DFT results

SnSSe (P3m1, trigonal); PBE+D3(BJ); hole mass (harmonic mean over directions) 0.743 m_e
L12 Fe3Pt (Pm-3m), (111) surface, 6.4 Å film; LDA (VWN) (remark: doubtful: it includes the strain energy of another functional's geometry); surface energy 2.5 J/m²
B1 HfC, (001) surface, 4.6 Å thick layer; MACE-MPA-0 (machine-learned potential); surface energy 2.0 J/m² [lab value: HfC (phase not stated): mean surface energy = 2.13 J/m² (1723 K, multiphase equilibrium)]
Hf₃CN₂ (P3̄m1, trigonal); DFT-PBE (remark: doubtful: it includes the strain energy of another functional's geometry); formation energy -1.6 eV per atom
SnSi₂Ge₃ (P3m1, trigonal), P-on-Ge substitution (next to 3 Si and 1 Sn), P doping level: 16.7%; DFT (LDA) (remark: doubtful: the average over energy may be far from the value at the Fermi level itself, and can even change the other way); density of states within about 0.4 eV of the Fermi level 0.157 states/eV per atom
Li₂HfWO₆ (R3, rhombohedral); DFT-PBE; lattice constant a 5.211 Å; lattice constant c 13.96 Å
KAgBr2 (P-3m1); SevenNet-l3i5 (machine-learned potential); lowest optical phonon at the zone centre (negative if imaginary) 35.98 cm⁻¹
MgZn₃S₄ (P3m1, trigonal), neutral vacancy on the S sublattice (site 1 of 4), 32-atom cell, μ_i = μ_i(pure element); MACE-MPA-0 (machine-learned potential); formation energy 3.8 eV
FeCoNi (I4mm, tetragonal); DFT (LDA); net magnetic moment 1.6 μB per atom [lab value: Fe0.3333Co0.3333Ni0.3333 (alloy, Fm-3m): saturation moment per atom = 1.7 μB (5 K, SQUID magnetometry)]
SrWO₄ (C2/c, monoclinic), neutral vacancy on the W sublattice, cell size N_atoms = 24; DFT (r2SCAN) (remark: doubtful); largest spin moment on one atom 1.291 μB
Ga₅As₃Sb₂ (Cm, monoclinic), neutral vacancy on the Ga sublattice (site 5 of 5), cell size N_atoms = 30; DFT (r2SCAN) (remark: doubtful); net spin moment of the cell 0.334 μB; largest spin moment on one atom 0.045 μB
rock-salt SrO (Fm-3m); DFT (r2SCAN); mean electron effective mass 0.52 electron masses [lab value: electron mass = 0.77 m_e (polaron, Hall mobility)]
Mg2Zn3S5 (R3m), (11-20) surface, 7.7 Å film; WC; ionization potential 6.2 eV
TaNb₃Co₈ (P4̄m2, tetragonal), Ti-on-Nb substitution (next to 12 Co and 4 Nb), 1 of 6 replaced; PW91; density of states within about 0.4 eV of the Fermi level 1.423 states/eV per atom
Mg₂GeSiN₄ (P2₁, monoclinic), neutral vacancy on the Mg sublattice (site 1 of 2), 32-atom cell, μ_i = μ_i(pure element); DFT (LDA); formation energy 6.9 eV
chalcopyrite CuGaSe₂ (I4̄2d, tetragonal), (110) surface, 7.9 Å thick layer; r2SCAN+D3(BJ); electron affinity 3.9 eV [lab value: CuGaSe2 (I-42d): electron affinity = 4 eV]
2H-Au, neutral C at an interstitial site, cell size N_atoms = 36; DFT-PBE (remark: doubtful); density of states within about 0.4 eV of the Fermi level 0.276 states/eV per atom
BiSb3Se3Te3 (Cm); HSEsol (remark: doubtful: the step to a band edge, which was taken from another method's bands, may not hold here); calculated band gap 0.2 eV
BiSb₃Te₆ (Cm, monoclinic), Sc-on-Sb substitution (site 2 of 3), 1 of 9 replaced; PBE+D3(BJ); substitution energy -2.6 eV
Nb₂O₅ (Cmmm, orthorhombic); SevenNet-l3i5 (machine-learned potential); formation energy -2.5 eV per atom [lab value: Nb2O5 (phase not stated): formation enthalpy = -455.2 kcal/mol (298 K, combustion calorimetry)]
CdO (Fm-3m), Hg substituting for Cd, 1 in 16; DFT-PBEsol; density of states within about 0.4 eV of the Fermi level 0.215 states/eV per atom
GeSe₂ (Fdd2, orthorhombic), Ga-on-Ge substitution (site 1 of 2), 1 of 12 replaced; PBE+D3(BJ); calculated widest gap near the Fermi level 1.308 eV; calculated gap between filled and empty levels 0.000 eV [lab value: undoped GeSe2 (amorphous): optical gap = 2.2 eV (optical absorption)]
Ta₂C (Fd3̄m, cubic), (001) surface, 8.8 Å thick layer; DFT-PBE; surface energy 2.3 J/m²
CoBr₂, free-standing 2D crystal; DFT (r2SCAN); largest spin moment on one atom 2.591 μB